MgGe$_2$O$_3$, two-dimensional (2D) nanosheet by PBE+D3(BJ) => computed smallest direct gap 2.612 eV
IrCoSi$_2$ in P2$_1$, -2.4% uniaxial strain along [001] by DFT (PBE) => longest distance from Si to its first shell of neighbours 2.940 Å, mean transverse strain 0.931 %
hexagonal-diamond Ge in P63/mmc by DFT (PBEsol) => transverse speed of sound in a polycrystal 2.969 km/s, elastic Debye temperature 344.5 K [experiment: Ge (Fd-3m): transverse speed of sound 3.1 km/s (293 K); Ge (phase not stated): Debye temperature 374 K (low-temperature value)]
RbCuMnN$_2$ in P$\bar{4}$m2 by MACE-MPA-0 (machine-learned potential) => volume 16.6 Å³ per atom
TlPbI2Br in P4/mmm, at 3 GPa by DFT (PBEsol) => volume 39.6 Å³ per atom
CoCuAl in I4mm by MACE-MPA-0 (machine-learned potential) => energy of formation -0.21 eV per atom
LiNbS$_3$ in R3c by DFT (PBEsol) => energy of formation -0.97 eV per atom
PbBi$_2$Se$_4$, two-dimensional (2D) nanosheet, +2% uniaxial strain in its plane, at right angles to a shortest lattice vector by DFT (PBEsol) => energy relative to the unstrained cell 2.023 meV/atom, uniaxial stress, positive in tension 1.607 N/m
Sn$_6$S$_5$Se in P$\bar{3}$m1, on the lattice of Pb6S5Se by HSEsol (remark: doubtful: the step to a band edge, which was taken from another method's bands, may not hold here) => computed band gap 0.00 eV
LiYTe$_2$ in R3m by optB88-vdW => volume 36.7 Å³ per atom
Li$_2$NiH$_4$ in I4/mmm by MACE-MPA-0+D3(BJ) (machine-learned potential) (remark: without LO-TO splitting) => top optical phonon 1908 cm⁻¹
O3-sodium cobalt oxide in R$\bar{3}$m by HSE06 hybrid DFT => computed band gap 4.02 eV
AsSbSeTe2 in R3m by PBE+D3(BJ) => density 6.415 g/cm³, mean distance to the nearest neighbour 2.886 Å, lattice constant a 4.069 Å, lattice constant c 28.75 Å, mean distance from the As site to its 6 nearest neighbours 2.840 Å
W$_3$Ta in P2/m by PET-MAD-S 1.6 (machine-learned potential) => lowest optical phonon at the zone centre (negative if imaginary) 133.2 cm⁻¹
BaFe$_2$HfO$_6$ in R32 by DFT (PBEsol) => net moment 0.61 μB per atom
CuBiO$_2$ in Immm, -2.25% biaxial strain in the (010) plane, other dimensions held by r2SCAN meta-GGA => hole mass (harmonic mean over directions) 1.324 m_e, energy relative to the unstrained cell 12.23 meV/atom, mean in-plane stress, positive in tension -5.165 GPa
CrNbF$_6$ in I4/mmm, +1.5% biaxial strain in the (001) plane by r2SCAN meta-GGA => lattice constant a 5.738 Å, lattice constant c 8.497 Å, density 3.073 g/cm³, mean distance to the nearest neighbour 1.976 Å, shortest distance from Nb to its first shell of neighbours 1.912 Å, longest distance from Nb to its first shell of neighbours 2.042 Å [experiment: unstrained CrNbF6 (I4/mmm): a = 5.54, c = 8.453 Å (powder diffraction)]
carborundum in P6$_3$/mmc by PET-MAD-S 1.6 (machine-learned potential) => energy relative to the R3m structure 887.3 meV/atom
Sr2ZrRuO6 in P4/mbm, +2% uniaxial strain along [110], other dimensions held by DFT-LDA => mean distance to the nearest neighbour 2.110 Å, shortest distance from Zr to its first shell of neighbours 2.040 Å, longest distance from Zr to its first shell of neighbours 2.068 Å
TlI in Fm-3m, +1% biaxial strain in the (001) plane by PET-OMat-S (machine-learned potential) => volume 45.9 Å³ per atom [experiment: unstrained TlI (Pm-3m): volume 36.99 Å³/atom (diffraction)]
red copper oxide in Pn$\bar{3}$m, at 6 GPa by GW (G0W0@PBEsol) => computed smallest direct gap 1.127 eV [experiment: Cu2O (Pn-3m) at ambient pressure: band gap 2.1 eV (direct)]
orthorhombic TaNbMoSi6 in P222_1, No. 17, P2221 order with 100% unlike pairs by PET-OMat-S (machine-learned potential) => volume 14.3 Å³ per atom
As$_2$SiO$_5$ in Cmc2$_1$ by DFT-LDA => mean electron mass 0.66 electron masses
CdMnS$_2$ in P3m1 by r2SCAN+rVV10 (remark: not the ground state) => largest spin moment on one atom 4.438 μB
Pb$_5$SeTe$_4$ in R$\bar{3}$m, -4.5% uniaxial strain along [11-20], other dimensions held by LAK => mean electron mass 0.15 electron masses
titanium monosilicide in Cmmm by DFT (PBE) => volume 14.6 Å³ per atom
GeSiO$_4$ in P2$_1$, -1.5% uniaxial strain along [100] by HSE06@PBE => computed smallest direct gap 6.110 eV
tetragonal potassium chlorostannate by HSE06@PBE => computed band gap 4.00 eV
NaSrTa$_2$O$_6$ in Cmmm by LAK => density of states within about 0.2 eV of the Fermi level 0.187 states/eV per atom
CuPt-ordered Ga$_2$AsSb by DFT (PBE) (remark: doubtful) => density of states within about 0.2 eV of the Fermi level 0.020 states/eV per atom
InFePBr in P4mm by rev-vdW-DF2 => energy of formation -0.04 eV per atom
silicon(IV) sulfide in I$\bar{4}$2d, on the lattice of GeS2 by HSE06@PBE => computed band gap 4.36 eV